Calculated properties

SrSiO3 (Pm-3m), Nb substituting for Si, 1 in 8
functional: DD-r²SCANH
theoretical widest gap near the Fermi level: 2.769 eV
net spin moment of the cell: 1 μB
largest spin moment on one atom: 0.773 μB

BeTe2Zn (Pmn21, #31)
functional: hybrid DFT (HSE06)
theoretical widest gap near the Fermi level: 2.622 eV
theoretical gap between filled and empty levels: 2.622 eV

Al4CO4 (Cmc21, #36)
functional: DSH
theoretical widest gap near the Fermi level: 6.615 eV
theoretical gap between filled and empty levels: 6.615 eV

Li4Ca3Si2N6 (C2/m), neutral N vacancy (4-fold site), 30-atom cell
functional: DSH
theoretical widest gap near the Fermi level: 1.663 eV
theoretical gap between filled and empty levels: 1.484 eV
net spin moment of the cell: 1 μB
largest spin moment on one atom: 0.073 μB

Bi2O2Se (I4/mmm, #139)
functional: r²SCAN+D3(BJ)+SOC
theoretical widest gap near the Fermi level: 0.623 eV
theoretical gap between filled and empty levels: 0.623 eV

ordered PbSnSe0.75Te1.25 (Cm, #8)
functional: HISS
theoretical widest gap near the Fermi level: 0.706 eV
theoretical gap between filled and empty levels: 0.706 eV

LN-type O3TiZn, Se replacing Ti, 1 out of 8
functional: DSH
theoretical widest gap near the Fermi level: 4.678 eV
theoretical gap between filled and empty levels: 4.678 eV
observed: undoped O3TiZn (R-3): band gap = 3.1 eV

Co2Si3W (P-4m2, #115)
functional: CAM-B3LYP
theoretical widest gap near the Fermi level: 2.961 eV
theoretical gap between filled and empty levels: 2.961 eV

K2S5Sn2 (C2/c, #15)
functional: DFT (r2SCAN)
theoretical widest gap near the Fermi level: 1.858 eV
theoretical gap between filled and empty levels: 1.858 eV
observed: band gap = 2.36 eV (monoclinic)

CdI2 (P-3m1, #164)
functional: DFT (LDA)
theoretical widest gap near the Fermi level: 2.063 eV
theoretical gap between filled and empty levels: 2.063 eV
observed: CdI2 (4-layer polytype, P-3m1): band gap = 3.1 eV (film, 150 nm, 295 K, optical absorption)

calcite-type BFeO3 (R-3c, #167)
functional: hybrid DFT (HSE06)
theoretical widest gap near the Fermi level: 3.603 eV
theoretical gap between filled and empty levels: 3.603 eV
largest spin moment on one atom: 4.244 μB
observed: ordered moment = 4.7 μB (for Fe, 77 K)

GaO6ScZn3 (R3m, #160), neutral Zn-site vacancy (site 3 of 3), 33 atoms/cell
functional: DFT (LDA)
theoretical widest gap near the Fermi level: 1.859 eV
theoretical gap between filled and empty levels: 0.000 eV

Cs2S4Sn2Sr (C2/m, #12), Tl replacing Sn, 1 out of 6
functional: DFT (LDA)
theoretical widest gap near the Fermi level: 1.000 eV
theoretical gap between filled and empty levels: 0.000 eV

MgSc6SnN8 (P-42m)
functional: DD-PBE0
theoretical widest gap near the Fermi level: 3.111 eV
theoretical gap between filled and empty levels: 3.111 eV

M-carbon (C) (C2/m, #12), neutral lattice vacancy (site 4 of 4), 32 atoms/cell
functional: AM05
theoretical widest gap near the Fermi level: 1.426 eV
theoretical gap between filled and empty levels: 0.064 eV
observed: undoped C (diamond): band gap = 5.47 eV (near room temperature)

Hg3SeTe5Zn3 (Pm, #6), Sb replacing Hg (site 2 of 3), 1 out of 6
functional: AM05+U
theoretical widest gap near the Fermi level: 0.509 eV
theoretical gap between filled and empty levels: 0.000 eV